Computed values

* triclinic VN₃S₂Cl₂ [P1̄]: HSE06 theoretical least direct gap 1.81 eV, theoretical band gap with spin-orbit coupling 1.73 eV
* cubic PdHgRb₂F₆ [Fm3̄m]: HSE06 theoretical least direct gap 2.72 eV
* monoclinic Np₂NaRb₃Se₆ [C2/m]: HSE06 theoretical least direct gap 2.49 eV
* monoclinic Cd₂Cl₃F [C2/m]: r2SCAN+rVV10 theoretical least direct gap 4.07 eV
* tetragonal Mn₂GeSe₄ [I4̄2m]: HSE06 theoretical least direct gap 2.75 eV
* monoclinic U₂CeTl₃Se₆ [C2/m]: HSE06 theoretical least direct gap 1.43 eV
* SrPbSn2Cl8 [P-1]: r2SCAN+rVV10 theoretical least direct gap 3.69 eV, theoretical band gap with spin-orbit coupling 3.08 eV
* orthorhombic Fr₃IF₂ [Immm]: r2SCAN+rVV10 theoretical least direct gap 4.16 eV, theoretical band gap with spin-orbit coupling 3.84 eV, theoretical least direct gap with spin-orbit coupling 3.84 eV
* C11H10N2O [Cc]: r2SCAN+rVV10 theoretical least direct gap 3.75 eV
* triclinic C₁₂H₈Br₂N₄Ni [P1̄]: HSE06 theoretical least direct gap 3.25 eV
* trigonal AlSrGeH [P3m1]: HSE06 theoretical least direct gap 1.78 eV, theoretical band gap with spin-orbit coupling 1.17 eV
* Bi5FeTi3O15 [Cm]: HSE06 theoretical least direct gap 3.70 eV, theoretical band gap with spin-orbit coupling 3.31 eV; vs experiment: Bi5FeTi3O15 (Aurivillius, Cmc21): optical gap 3.3 eV (direct allowed transition, polycrystalline film, approximate)
* orthorhombic Sb₇O₆F₉ [Aem2]: r2SCAN+rVV10 theoretical least direct gap 3.46 eV, theoretical band gap with spin-orbit coupling 3.40 eV
* trigonal MoVCsO₆ [P3]: r2SCAN theoretical least direct gap 3.26 eV
* monoclinic ZrEuF₇ [P2₁]: HSE06 theoretical least direct gap 5.12 eV
* tetragonal Cs₂SBr₄ [I4/mmm]: HSE06 theoretical least direct gap 3.02 eV, theoretical band gap with spin-orbit coupling 2.97 eV
* triclinic Sr₆Sb₂O₁₁ [P1]: HSE06 theoretical least direct gap 4.38 eV, theoretical band gap with spin-orbit coupling 4.31 eV, theoretical least direct gap with spin-orbit coupling 4.38 eV
* trigonal RhAgSrF₆ [P312]: HSE06 theoretical least direct gap 4.32 eV, theoretical band gap with spin-orbit coupling 4.22 eV
* rhombohedral Ba₃In₂H₆P₆O₁₈ [R3̄]: HSE06 theoretical least direct gap 7.10 eV, theoretical band gap with spin-orbit coupling 6.94 eV
* orthorhombic Sr₃SiAs₄ [Pnma]: HSE06 theoretical least direct gap 1.70 eV, theoretical band gap with spin-orbit coupling 1.69 eV
* triclinic HgAg₄Cl₈ [P1̄]: HSE06 theoretical least direct gap 0.85 eV
* clinoenstatite-type MgGeO₃: HSE06 theoretical least direct gap 4.73 eV, theoretical band gap with spin-orbit coupling 4.59 eV; vs experiment: MgGeO3 (Pbca): optical gap 5.68 eV (polycrystal, 295 K, diffuse reflectance)
* Ba3ThS7 [Imm2]: HSE06 theoretical least direct gap 2.91 eV, theoretical band gap with spin-orbit coupling 2.88 eV, theoretical least direct gap with spin-orbit coupling 2.91 eV
* orthorhombic ZnSrBaAs₂ [Cmc2₁]: HSE06 theoretical least direct gap 1.14 eV, theoretical band gap with spin-orbit coupling 1.10 eV
* monoclinic ZrO₂ [C2/m]: HSE06 theoretical least direct gap 6.29 eV, theoretical band gap with spin-orbit coupling 6.03 eV; vs experiment: ZrO2 (monoclinic, P21/c): smallest direct gap 5.3 eV (electron energy loss spectroscopy); ZrO2 (phase not stated): band gap 5.8 eV (gate oxide)
* cubic AlIrTiMg [F4̄3m]: HSE06 theoretical least direct gap 1.82 eV, theoretical band gap with spin-orbit coupling 1.55 eV, theoretical least direct gap with spin-orbit coupling 1.75 eV
* rhombohedral IrSe₂F [R3m]: HSE06 theoretical least direct gap 2.45 eV, theoretical band gap with spin-orbit coupling 1.93 eV, theoretical least direct gap with spin-orbit coupling 2.20 eV
* monoclinic SnCu₃Cs₂F₁₂ [P2₁/c]: HSE06 theoretical least direct gap 4.92 eV, theoretical band gap with spin-orbit coupling 4.89 eV
* Na2ZnPd2O6 [C2/m]: r2SCAN theoretical least direct gap 1.77 eV
* CaRh2P2 [P3221]: HSE06 theoretical least direct gap 0.70 eV, theoretical band gap with spin-orbit coupling 0.41 eV, theoretical least direct gap with spin-orbit coupling 0.63 eV
* orthorhombic RbBF₄ [Cmcm]: HSE06 theoretical least direct gap 9.79 eV, theoretical band gap with spin-orbit coupling 9.76 eV
* triclinic Cr₃H₉S₂O₁₅ [P1]: HSE06 theoretical least direct gap 4.85 eV